PET-OMAD-S (machine-learned potential) gives V<sub>4</sub>Au in I4/m, tetragonal a K<sub>0</sub> of 187 GPa.

DFT (LDA) gives Ba<sub>2</sub>PCl in R-3m, rhombohedral a lowest zone-center optical phonon frequency (negative if imaginary) of 78.00 1/cm.

RS-DDH predicts that RbZnScBr<sub>6</sub> in P312, trigonal has a calculated energy gap of 5.49 eV.

DFT-r2SCAN gives Lu<sub>2</sub>CrO<sub>6</sub> in I-42m, tetragonal a volume per atom of 12.8 Å^3/atom.

DFT-r2SCAN gives Cs<sub>2</sub>HfBr<sub>5</sub>I in I4mm, tetragonal (+2% strain along [110], no Poisson relaxation) a calculated direct band gap of 3.141 eV.

DFT-HSE06 gives Sr<sub>5</sub>Se<sub>4</sub>Te in Immm, orthorhombic (uniaxial strain ε = +1.2% along [001]) a calculated energy gap of 2.75 eV.

DFT-PBEsol gives alpha-PbO2-type germanium(IV) oxide in Pbcn, orthorhombic a lowest zone-center optical phonon frequency (negative if imaginary) of 189.1 1/cm, a directionally averaged lattice thermal conductivity κ<sub>L</sub> at 300 K of 25.96 W/(m K) and an isotropic average of the lattice thermal conductivity tensor at 300 K in the absence of isotopic disorder of 26.85 W/(m K). In experiments on GeO2 (P42/mnm), the thermal conductivity is 52.9 W/(m K) (film, 1100 nm, along c, 300 K, time-domain thermoreflectance).

DD-r2SCANH gives CsRbTe<sub>2</sub> in Pmc2<sub>1</sub>, orthorhombic a calculated direct band gap of 2.452 eV.